Calculated properties

According to DFT (r2SCAN), In<sub>2</sub>Ti<sub>3</sub>C<sub>2</sub> (space group P-3m1, no. 164) has a volume per atom of 15.0 A^3/atom.

At the DFT (r2SCAN) level, Cr<sub>5</sub>N<sub>6</sub> (space group P6<sub>3</sub>/mcm, no. 193) shows a volume per atom of 8.7 A^3/atom.

According to r²SCAN+rVV10, CoSiN<sub>2</sub> (space group I-42d, no. 122) has a volume per atom of 10.0 A^3/atom.

According to DFT (r2SCAN), VRbO<sub>3</sub> (space group Pbcm, no. 57) has a volume per atom of 17.2 A^3/atom. In the lab, VRbO3 (Pbcm) shows a volume of 17.18 Å³/atom (diffraction).

At the hybrid DFT (HSE06) level, Sn<sub>10</sub>RhGe<sub>4</sub>SbO<sub>32</sub> (space group Cm, no. 8) shows a volume per atom of 11.2 A^3/atom.

According to DFT (r2SCAN), Lu2OsAl3 (space group P63/mmc) has a volume per atom of 18.2 A^3/atom.

At the r²SCANh level, NiHfB<sub>2</sub>O<sub>6</sub> (space group R-3, no. 148) shows a volume per atom of 9.6 A^3/atom.

At the DFT (r2SCAN) level, PbW<sub>4</sub>V (space group I4/mmm, no. 139) shows a volume per atom of 17.9 A^3/atom.

According to DFT (r2SCAN), TaAsO4 (space group P21/c) has a volume per atom of 13.5 A^3/atom.

According to HSE06+D3, AlCd<sub>2</sub>LiTe<sub>4</sub> (space group Pmn2<sub>1</sub>, no. 31) has a volume per atom of 30.7 A^3/atom.

At the DFT (r2SCAN) level, TaIrSrBaO<sub>6</sub> (space group F-43m, no. 216) shows a volume per atom of 13.1 A^3/atom.

At the r²SCAN+rVV10 level, orthorhombic Ba3AlO3NHF (space group Pnma) shows a volume per atom of 16.0 A^3/atom.

At the r²SCAN+U level, ZnCu<sub>16</sub>Sr<sub>7</sub>O<sub>24</sub> (space group P1, no. 1) shows a volume per atom of 13.0 A^3/atom.

According to DFT (r2SCAN), BiPO<sub>4</sub> (space group I4<sub>1</sub>/a, no. 88) has a volume per atom of 11.8 A^3/atom. Experiment gives BiPO4 (P21/m) a volume of 13.44 Å³/atom (diffraction).

According to DFT (r2SCAN), VTl<sub>3</sub>O<sub>4</sub> (space group I-42m, no. 121) has a volume per atom of 20.9 A^3/atom.

According to DFT (r2SCAN), RaAcS2 (space group I41/amd) has a volume per atom of 31.7 A^3/atom.

According to r²SCANh, Ta<sub>16</sub>Ca<sub>7</sub>PoO<sub>48</sub> (space group Fmm2, no. 42) has a volume per atom of 13.0 A^3/atom.

At the DFT (r2SCAN) level, Zr6CN (space group P-31c) shows a volume per atom of 18.7 A^3/atom.

At the r²SCAN+rVV10 level, AlP<sub>6</sub>N<sub>11</sub> (space group C2/m, no. 12) shows a volume per atom of 9.8 A^3/atom.

According to DFT (r2SCAN), Pt2Ti13N12 (space group P-3m1) has a volume per atom of 10.2 A^3/atom.

At the DFT (r2SCAN) level, PtIr<sub>2</sub>Rb<sub>2</sub>Ge<sub>3</sub> (space group Pmmn, no. 59) shows a volume per atom of 26.3 A^3/atom.

According to DFT (r2SCAN), Cr23C6-type Co<sub>23</sub>B<sub>6</sub> has a volume per atom of 9.6 A^3/atom. Experimentally, it has a volume of 9.87 Å³/atom (diffraction).

At the DFT (r2SCAN) level, TlAgCuNa<sub>3</sub>As<sub>2</sub> (space group P1, no. 1) shows a volume per atom of 22.8 A^3/atom.

At the DFT (r2SCAN) level, RuN<sub>6</sub>C<sub>2</sub> (space group Fmm2, no. 42) shows a volume per atom of 16.6 A^3/atom.

At the DFT (r2SCAN) level, Pd<sub>3</sub>LaSi (space group P4/nmm, no. 129) shows a volume per atom of 18.8 A^3/atom.

At the r²SCAN+rVV10 level, Pt<sub>5</sub>NbSi (space group P4/mmm, no. 123) shows a volume per atom of 15.4 A^3/atom.

According to r²SCAN+rVV10, Cd<sub>2</sub>YAsSe<sub>2</sub> (space group P-3m1, no. 164) has a volume per atom of 27.4 A^3/atom.

At the r²SCAN+U level, Zn<sub>6</sub>La<sub>10</sub>O<sub>21</sub> (space group P2<sub>1</sub>, no. 4) shows a volume per atom of 14.4 A^3/atom.

At the DFT (r2SCAN) level, Mo<sub>15</sub>W<sub>16</sub>Sb (space group Immm, no. 71) shows a volume per atom of 15.9 A^3/atom.

According to hybrid DFT (HSE06), ordered In<sub>0.5</sub>Al<sub>0.5</sub>Te (space group I4/mcm, no. 140) has a volume per atom of 30.9 A^3/atom.

At the DFT (r2SCAN) level, NaTaWSi4As2P6 (space group Pmma) shows a volume per atom of 20.0 A^3/atom.

At the DFT (r2SCAN) level, Mg2GeSeBr2Cl2 (space group P3m1) shows a volume per atom of 26.6 A^3/atom.